DFT results

We ran GGA-PBE on Cl₃CsCu₂ [Cmcm] (remark: doubtful) and found that its directionally averaged hole effective mass (harmonic mean) is 3.796 m_e.
When fluorite hafnia is calculated with MACE-MPA-0+D3(BJ) (machine-learned potential), the compression modulus is 259 GPa. Experimentally, HfO2 (PbCl2 type, Pnma) has a bulk modulus of 340 GPa.
We ran LDA on AlInO₃ [Pm3̄m] (external pressure of 2 GPa) and found that its V/N is 9.5 Å^3/atom.
When Ir₂NbO₈V [Pmmm] is calculated with GGA-PBE, the calculated VBM–CBM gap is 0.00 eV.
When HfO₆Sr₂Zr [P2₁/c] (+0.8% biaxial strain parallel to (001)) is calculated with r²SCAN, the maximum first-shell bond length around zirconium is 2.117 Å and the perpendicular strain ε⊥ along the (001) normal is -0.588 %.
When CNTiV [P3m1] is calculated with GGA-PBE, the ΔHf is -0.70 eV/atom.
When MoReS₄ [P6̄m2] is calculated with LDA (remark: doubtful: it includes the strain energy of another functional's geometry), the ΔHf is -0.76 eV/atom.
We ran PBE0@PBE on hafnium orthosilicate [Pmma] and found that its calculated minimum direct band gap is 6.725 eV.
When Co2Rh [P-3m1] is calculated with PET-OMat-S (machine-learned potential), the shear modulus (VRH average) is 105.1 GPa, the E_Hill is 266.0 GPa, the elastic stiffness coefficient c11 is 361.2 GPa, the elastic stiffness coefficient c12 is 114.9 GPa, the elastic stiffness coefficient c13 is 93.35 GPa and the elastic stiffness coefficient c33 is 375.4 GPa.
We ran r2SCANh on 2H-WSe2 [P63/mmc] and found that its calculated minimum direct band gap is 2.026 eV. When WSe2 (P63/mmc) is measured, the smallest direct gap is 1.71 eV (2H, 77 K, A exciton transition energy, exciton binding not added).
We ran GW (G0W0 from PBE) on rutile stannic oxide [P4₂/mnm] and found that its calculated minimum direct band gap is 2.476 eV. As measured, it has a band gap of 3.5 eV (approximate).
We ran LDA on PtZnSn2 [P-3m1] and found that its V/N is 20.2 Å^3/atom.
We ran HSE06@PBE on SnGe3O8 [Cmmm] and found that its calculated minimum direct band gap is 2.978 eV.
We ran optB88-vdW on ordered Hf₀.₅Zr₀.₅N [P4/mmm] (+2.4% biaxial strain parallel to (001)) and found that its N(E) within ~0.2 eV of EF is 0.324 states/eV per atom and its ⟨vF⟩ is 9.742 10⁵ m/s.
When Al₃GaInP₅ [Imm2] (+2.4% equibiaxial strain in (010), other strain components zero) is calculated with GGA-PBEsol, the mean nearest-neighbour distance is 2.418 Å, the smallest first-neighbour distance of indium is 2.543 Å and the maximum first-shell bond length around indium is 2.557 Å.
When vanadium mononitride [P6₃mc] is calculated with GGA-PBEsol (remark: doubtful), the ΔHf is -0.89 eV/atom. Experimentally, VN (face centred cubic, Fm-3m) has a formation enthalpy of -218 kJ/mol.
When Al₃Ga₂N₆Y [Cm] is calculated with LDA (remark: doubtful), the directionally averaged hole effective mass (harmonic mean) is 2.264 m_e.
We ran r²SCAN on NaBiPb2O6 [P4mm] and found that its me* is 0.29 m_e.
When In5N2Sb3 [I-4m2] (+1.6% biaxial strain in the (001) plane, other dimensions held) is calculated with revPBE+D3(BJ), the N(E) within ~0.2 eV of EF is 0.369 states/eV per atom.
We ran PET-MAD-S 1.6 (machine-learned potential) on beta-silicon nitride [P6₃/m] (external pressure of 8 GPa) (remark: without LO-TO splitting) and found that its top zone-centre optical mode is 1088 1/cm. Experiment gives Si3N4 (beta, P63/m) at ambient pressure a highest zone-centre phonon of 1045 cm⁻¹ (ceramic, 300 K, micro-Raman).
When hexagonal cadmium telluride is calculated with GGA-PBE, the V/N is 36.3 Å^3/atom. Experimentally, CdTe (F-43m) has a volume of 34.01 Å³/atom (diffraction).
When a nanosheet of BiSb₃Se₂Te₄ (in-plane uniaxial ε = -0.8%, ⊥ shortest lattice translation) is calculated with r2SCAN+rVV10, the calculated VBM–CBM gap is 0.91 eV.
When hexagonal cadmium selenide is calculated with GGA-PBEsol, the wavenumber of the lowest-lying optical phonon at the Brillouin zone centre (negative if imaginary) is 33.08 1/cm.
We ran GGA-PBEsol on CdO₂Sr [P4/mmm] (same cell size and shape as CaCdO₂) and found that its mean nearest-neighbour distance is 2.359 Å and its average distance from the Sr site to its 6 nearest neighbors is 2.363 Å.